Calculated properties

Crystal, Symmetry, expt., Functional, Result
IrCo2CuAl4, R-3m, -, MACE-MPA-0 (machine-learned potential), Hill shear modulus 74.96 GPa; aggregate Young's modulus Y (VRH) 197.9 GPa; elastic stiffness constant C11 307.9 GPa; elastic stiffness constant C12 128.7 GPa; elastic stiffness constant C13 105.9 GPa; elastic stiffness constant C33 352.6 GPa
ordered In0.5Al0.5BN2, I-42m, -, DFT-PBEsol, Hill shear modulus 142.0 GPa; aggregate Young's modulus Y (VRH) 356.1 GPa; elastic stiffness constant C11 354.6 GPa; elastic stiffness constant C12 177.2 GPa; elastic stiffness constant C13 166.0 GPa
Co7Ni2, P-31m, -, MEAM (force field), Hill shear modulus 88.04 GPa; aggregate Young's modulus Y (VRH) 231.3 GPa; elastic stiffness constant C11 336.6 GPa; elastic stiffness constant C12 148.3 GPa; elastic stiffness constant C13 137.9 GPa; elastic stiffness constant C33 337.6 GPa
CsAgC2, P42/mmc, -, DFT-r2SCAN, Hill shear modulus 10.51 GPa; aggregate Young's modulus Y (VRH) 27.52 GPa; elastic stiffness constant C11 131.6 GPa; elastic stiffness constant C12 4.79 GPa; elastic stiffness constant C13 7.44 GPa
Cu4ZnAl, P-1, -, PET-OMat-S (machine-learned potential), Hill shear modulus 40.04 GPa; aggregate Young's modulus Y (VRH) 108.4 GPa; VRH Poisson's ratio 0.354; v_L (polycrystal) 4.823 km/s; polycrystalline transverse sound velocity 2.294 km/s; θ_D^el 330.1 K
HgAg4, Immm, -, SevenNet-l3i5 (machine-learned potential), Hill shear modulus 10.41 GPa; aggregate Young's modulus Y (VRH) 29.97 GPa; VRH Poisson's ratio 0.440; v_L (polycrystal) 2.968 km/s; polycrystalline transverse sound velocity 0.972 km/s; θ_D^el 123.3 K
FeCo2Pd, P4/mmm, -, EAM (force field), Hill shear modulus 54.11 GPa; aggregate Young's modulus Y (VRH) 146.4 GPa; elastic stiffness constant C11 200.7 GPa; elastic stiffness constant C12 149.2 GPa; elastic stiffness constant C13 147.9 GPa; elastic stiffness constant C33 200.8 GPa
Pb4SnSe4Te, R3m, "Pb0.8Sn0.2Se0.8Te0.2 (alloy, Fm-3m): Debye temperature 189.3 K (from elastic constants, from measured sound speeds)", PET-OMAD-S (machine-learned potential), Hill shear modulus 22.99 GPa; aggregate Young's modulus Y (VRH) 59.29 GPa; VRH Poisson's ratio 0.290; v_L (polycrystal) 3.120 km/s; polycrystalline transverse sound velocity 1.698 km/s; θ_D^el 183.6 K